Calculated properties

SrPt2ZnCd (space group No. 119) was studied in DFT-PBEsol, where its compression modulus equals 93 GPa. Al4GeHfO10 (space group No. 38) was studied in DFT-r2SCAN, where its lowest optical-branch frequency at the BZ center (negative for an imaginary mode) equals 107.3 cm⁻¹, its orientationally averaged electronic relative permittivity εr,∞ equals 3.282 and its n_avg (long-wavelength limit, mean over directions) equals 1.812. In the lab, CsIO3 (R3m) shows a band gap of 4.2 eV (powder). CsIO3 (space group No. 31) was studied in DFT-r2SCAN, where its calculated minimum direct energy gap equals 3.435 eV. Within MACE-MPA-0 (machine-learned potential), BaAlP2O8 (space group No. 164) (remark: without LO-TO splitting) is found to have an ω_max(Γ) of 997 cm⁻¹.